Benchmark for C6H6O7 (P212121)

Volume: calculated: rVV10 9.314 Å³/atom; PET-MAD-S 1.6+D3(BJ) (machine-learned potential) 9.244 Å³/atom; r2SCAN+D3(BJ) 9.171 Å³/atom; r2SCAN+rVV10 9.05 Å³/atom | measured: 9.64 Å³/atom (292 K, diffraction)